Simulation summary

compound & symmetry & system & method & remark & result & experimental value \\
\hline
Bi3 La3 Se1 Te2 Y3 & No. 8 & 1 GPa & PBEsol & - & volume per atom 30.1 Å^3/atom & - \\
CaScCu2Pb2 & P-3m1 & +0.5% biaxial strain in the (0001) plane & HSE06 & without LO-TO splitting & maximum zone-center phonon frequency (no LO-TO splitting) 211 1/cm & - \\
rock-salt barium oxide & - & under biaxial strain of +2.4% in the (001) plane, other dimensions fixed & r²SCAN & without LO-TO splitting & maximum zone-center phonon frequency (no LO-TO splitting) 115 1/cm & unstrained BaO (Fm-3m): highest zone-centre phonon = 146 cm⁻¹ (infrared TO mode) \\
Pt1 Rb2 Se2 & No. 71 & +1.2% biaxial strain parallel to (100) & r²SCAN & - & lattice constant a 3.781 angstrom; lattice constant b 7.731 angstrom; unit-cell parameter c 10.30 angstrom; calculated density 5.781 g/cc; nearest-neighbor distance averaged over all atoms 2.904 angstrom; minimum first-shell distance around Pt 2.498 angstrom & - \\
Ni1 Ta3 W2 & No. 123 & - & HSE06 & - & theoretical band gap 0.00 eV & - \\
As1 Ga2 In1 P2 & No. 119 & 1.5 GPa & r²SCAN & - & theoretical minimum direct band gap 1.278 eV & - \\
Ge1 Hf1 S6 Zr1 & No. 156 & - & LDA & - & volume per atom 19.8 Å^3/atom & - \\
In1 N1 Ti2 & No. 166 & - & PBEsol & - & E$_{form}$ -1.19 eV/atom & - \\
In1 Ta3 & No. 123 & -1.2% biaxial strain parallel to (100) & PBEsol & - & minimum optical phonon frequency ω$_{min}$ at the Γ point (imaginary modes negative) 110.2 1/cm & - \\
Gd3 K2 Rb1 S6 & No. 12 & - & SevenNet-l3i5 (machine-learned potential) & - & bulk elastic modulus 42 GPa & - \\
Co1 Ni4 Pd1 & No. 65 & +2.25% biaxial strain parallel to (001) & PBEsol+SOC & - & mean density of states in a window of roughly ±0.2 eV centred on E$_{F}$ 1.488 states/eV per atom; largest on-site spin moment 1.862 Bohr magnetons; maximum magnitude of the site-projected orbital moment 0.103 Bohr magnetons & - \\
corundum-type V2O3 & R-3c & -3.6% biaxial strain in the (10-10) plane & PBEsol & doubtful & energy relative to the unstrained structure 29.17 meV atom⁻¹; half-trace of the in-plane stress tensor (compression negative) -12.73 GPa & - \\
ordered Hg$_{0.125}$Zn$_{0.875}$Se & No. 156 & - & PBEsol & - & E$_{form}$ -0.60 eV/atom & - \\
Ca1 In2 Mg2 N4 & No. 8 & - & r²SCAN & without LO-TO splitting & maximum zone-center phonon frequency (no LO-TO splitting) 673 1/cm & - \\
CaZnP & C2/m & +3% uniaxial strain along [010] & HSE12s & - & theoretical minimum direct band gap 1.157 eV; energy relative to the unstrained structure 4.595 meV atom⁻¹; longitudinal stress in uniaxial tension (+) or compression (−) 2.164 GPa & - \\
anatase HfO2 & I41/amd & -1% uniaxial strain along [001] & r²SCAN & - & theoretical minimum direct band gap 5.266 eV & unstrained HfO2 (monoclinic, P21/c): smallest direct gap = 5.61 eV (powder, 300 K, diffuse reflectance) \\
H2 Rb2 S1 & No. 139 & - & PBEsol & - & VRH shear modulus G 8.09 GPa; E$_{Hill}$ 21.17 GPa; elastic constant C$_{11}$ 34.44 GPa; elastic constant C$_{12}$ 13.70 GPa; elastic constant C$_{13}$ 9.70 GPa & - \\
Hf1 S4 W1 & No. 187 & - & r²SCAN+D3(BJ) & - & calculated density 6.833 g/cc; nearest-neighbor distance averaged over all atoms 2.476 angstrom; lattice constant a 3.339 angstrom; unit-cell parameter c 12.35 angstrom; ⟨d⟩ from the Hf site to its 6 NNs 2.506 angstrom & - \\
Ga1 S1 Sb3 Te5 & No. 160 & 1 GPa & r²SCAN+rVV10 & - & relative volume variation -2.813 % & - \\
BaCaN4 & C2 & -2% biaxial strain in the (001) plane & PET-OMat-S (machine-learned potential) & without LO-TO splitting & maximum zone-center phonon frequency (no LO-TO splitting) 1597 1/cm & - \\
Ca4SnN4 & P-1 & - & PBEsol & - & minimum optical phonon frequency ω$_{min}$ at the Γ point (imaginary modes negative) 96.12 1/cm & - \\
Ge2 Pb1 Se1 Te2 & No. 156 & - & LDA & - & volume per atom 26.5 Å^3/atom & - \\
CoB & Pnma & +1.6% biaxial strain in the (001) plane, other dimensions held & LDA & - & theoretical band gap 0.00 eV & unstrained CoB (Pnma): band gap = 0 eV (a metal, no gap) \\
Ge1 Ir1 Ru3 Si3 & No. 146 & - & r²SCAN & - & volume per atom 13.5 Å^3/atom & - \\
Cl3 Sn1 & No. 12 & 2 GPa & HSE06+D3 & doubtful: the cells may differ in a second way, such as a distortion that only some of them made, so their differences needn't come from the stated change & volume per atom 29.0 Å^3/atom & - \\
Ce2 N2 Te1 & No. 164 & - & PBEsol & - & minimum optical phonon frequency ω$_{min}$ at the Γ point (imaginary modes negative) 100.1 1/cm & - \\
BeO & P63/m & at 3 GPa & r²SCAN & - & lattice constant a 6.359 angstrom; unit-cell parameter c 2.736 angstrom; calculated density 2.600 g/cc; nearest-neighbor distance averaged over all atoms 1.568 angstrom; minimum first-shell distance around O 1.568 angstrom; maximum first-shell O–neighbour separation r$_{max}$ 1.731 angstrom & BeO (P63mc) at ambient pressure: density = 3 g/cm³ (fiber) \\
Mg4 O8 Sn1 Zr1 & No. 10 & - & SOGGA & - & mean high-frequency relative permittivity 3.727; mean long-wavelength refractive index 1.931 & - \\
Ag1 Ca1 Ga2 Si1 & No. 44 & cell parameters taken from CaCuGa$_{2}$Si & HSE12+SOC & - & mean density of states in a window of roughly ±0.2 eV centred on E$_{F}$ 0.150 states/eV per atom & - \\
HfRhPdSn & F-43m & on the lattice of HfRhNiSn & HISS & - & minimum optical phonon frequency ω$_{min}$ at the Γ point (imaginary modes negative) 89.44 1/cm & - \\
ordered CdSn$_{0.5}$Ge$_{0.5}$Br$_{4}$ & No. 2 & - & vdW-DF2 & doubtful & hole eff. mass (directional harmonic avg.) 1.407 mₑ & - \\
pyrite-type GeN$_{2}$ & No. 205 & under biaxial strain of +1.5% in the (001) plane, other dimensions fixed & r²SCAN & - & nearest-neighbor distance averaged over all atoms 1.643 angstrom; minimum first-shell distance around Ge 2.011 angstrom; maximum first-shell Ge–neighbour separation r$_{max}$ 2.041 angstrom & - \\